Calculated properties

(110) MnNbF<sub>6</sub> surface (P-1, triclinic), F-terminated, with 2 F beneath; r²SCAN+U; change in distance of the outermost F atoms from the slab midplane on relaxation 0.06 angstrom
(100) B1 strontium monotelluride surface, SrTe-terminated, with SrTe beneath, from the bulk band edges; DFT-HSE06; EA 2.48 eV; vs expt.: SrTe (Fm-3m): electron affinity 2.4 eV (temperature dependence of conductivity and thermionic emission)